{"formula": "CuPt-ordered InP0.5As0.5", "sg": "R3m, #160", "xc": "HSE03", "calculated electronic band gap [eV]": 0.47}
{"formula": "CaTi2O5", "sg": "Pmmn", "case": "at 5 GPa", "xc": "DFT-HSE06", "calculated electronic band gap [eV]": 4.65}
{"formula": "K2NaCl3", "sg": "P-3m1, #164", "case": "P-3m1 order with 33% unlike pairs", "xc": "DFT-PBE", "calculated electronic band gap [eV]": 4.95}
{"formula": "RbAuSe", "sg": "Cmcm, #63", "case": "+1.6% biaxial strain in the (100) plane", "xc": "HSE06@PBE", "calculated electronic band gap [eV]": 2.55}
{"formula": "hexagonal TaB2", "case": "+1.12% shear strain between [11-20] and [1-100]", "xc": "DFT-PBE", "calculated electronic band gap [eV]": 0.00, "measured": "unstrained TaB2 (P6/mmm): band gap 0 eV (metallic, no gap)"}
{"formula": "ZnSiO3", "sg": "C2/m, #12", "case": "at 6 GPa", "xc": "PBE0@PBE", "calculated electronic band gap [eV]": 5.31}
{"formula": "Pb3S2Se", "sg": "P-3m1, #164", "case": "-1% biaxial strain in the (0001) plane", "xc": "DFT (LDA)", "calculated electronic band gap [eV]": 0.00}
{"formula": "SnSSe", "case": "two-dimensional crystal, +1% biaxial strain in its plane", "xc": "HSE06@PBE", "calculated electronic band gap [eV]": 1.58}
{"formula": "Ga3Al3NP5", "sg": "Cm, #8", "case": "+1% uniaxial strain along [010]", "xc": "PBE0@PBE", "calculated electronic band gap [eV]": 1.38}
{"formula": "Heusler MnCo2Sb", "sg": "Fm-3m", "xc": "PW91", "calculated electronic band gap [eV]": 0.00}
{"formula": "SiO2", "sg": "Ima2, #46", "case": "-1.2% biaxial strain in the (001) plane", "xc": "revPBE+D3(BJ)", "calculated electronic band gap [eV]": 5.81, "measured": "unstrained SiO2 (phase not stated): band gap 9.0 eV (300 K)"}
{"formula": "YAlO3", "sg": "R32, #155", "case": "on the lattice of ScAlO3", "xc": "DFT-PBE", "calculated electronic band gap [eV]": 4.88}
{"formula": "GaS", "case": "sheet", "xc": "WC", "calculated electronic band gap [eV]": 2.64}
{"formula": "GaLuO3", "sg": "R3, #146", "xc": "HSE06@PBE", "calculated electronic band gap [eV]": 5.09}
{"formula": "CsCl-type YZn", "xc": "PBEsol+SOC", "calculated electronic band gap [eV]": 0.00, "measured": "band gap 0 eV (a metal, no gap)"}
{"formula": "tausonite (SrTiO3)", "case": "+0.8% biaxial strain in the (001) plane", "xc": "GW (G0W0 from PBE)", "calculated electronic band gap [eV]": 3.13, "measured": "unstrained SrTiO3 (Pm-3m): band gap 3.2 eV (298 K)"}
{"formula": "ordered MoS0.75Te1.25", "sg": "Pm, #6", "case": "+1.5% biaxial strain in the (001) plane", "xc": "DFT (LDA)", "calculated electronic band gap [eV]": 0.44}
{"formula": "TiSiC2", "sg": "R3m, #160", "xc": "rVV10", "remark": "doubtful: so small a gap may close between the k-points", "calculated electronic band gap [eV]": 0.02}
{"formula": "Ag2CuAl", "sg": "P3m1", "xc": "SCAN", "calculated electronic band gap [eV]": 0.00}
{"formula": "CuSe", "sg": "P4/nmm, #129", "xc": "DFT-HSE06", "calculated electronic band gap [eV]": 0.00}
{"formula": "TaNb2N3", "sg": "Cm, #8", "case": "+3% biaxial strain in the (001) plane, other dimensions held", "xc": "DFT-PBE", "calculated electronic band gap [eV]": 0.00}
{"formula": "ordered GaTe0.5Se0.5", "sg": "Fmmm, #69", "case": "+1% biaxial strain in the (001) plane", "xc": "r2SCAN0", "remark": "doubtful: the step to a band edge, which was taken from another method's bands, may not hold here", "calculated electronic band gap [eV]": 1.37, "measured": "GaTe0.5Se0.5 (alloy, monoclinic, C2/m): band gap 1.8 eV (nanostructure, photoluminescence)"}
{"formula": "Sn3S4Se2", "sg": "P3m1, #156", "xc": "PBE+D3(BJ)", "calculated electronic band gap [eV]": 0.81}
{"formula": "pyrite-type RuS2", "case": "started as P1", "xc": "B3LYP", "calculated electronic band gap [eV]": 2.20, "measured": "band gap 1.3 eV (single crystal, optical)"}
{"formula": "GeSi2N4", "sg": "P2_1/m, #11", "case": "+2.4% uniaxial strain along [001], other dimensions held", "xc": "r2SCAN+D3(BJ)", "calculated electronic band gap [eV]": 3.74}
{"formula": "CV2", "sg": "P-3m1, #164", "xc": "DFT-PBE", "calculated electronic band gap [eV]": 0.00, "measured": "VC0.5 (alloy, orthorhombic, Pbcn): band gap 0 eV (a metal, no gap)"}
{"formula": "La2S2Te", "sg": "I4/mmm, #139", "case": "at 2 GPa", "xc": "HSE06@PBE", "calculated electronic band gap [eV]": 1.93}
{"formula": "CuAl5", "sg": "Pmmn", "case": "at 1.5 GPa", "xc": "DFT-r2SCAN", "calculated electronic band gap [eV]": 0.00}
{"formula": "ordered Ba0.5Ca0.5TiO3", "sg": "Cm, #8", "xc": "DFT-HSE06", "calculated electronic band gap [eV]": 3.52}
{"formula": "ordered Ga0.5Al0.5As0.5Sb0.5", "sg": "R3m, #160", "case": "+1.5% uniaxial strain along [0001]", "xc": "HSE06@PBE", "calculated electronic band gap [eV]": 0.97}
{"formula": "B3ScAl2N6", "sg": "P31m, #157", "xc": "DFT-HSE06", "calculated electronic band gap [eV]": 4.93}
{"formula": "Pb2SnTiO6", "sg": "P4mm, #99", "case": "+1% biaxial strain in the (001) plane", "xc": "revPBE", "calculated electronic band gap [eV]": 2.22}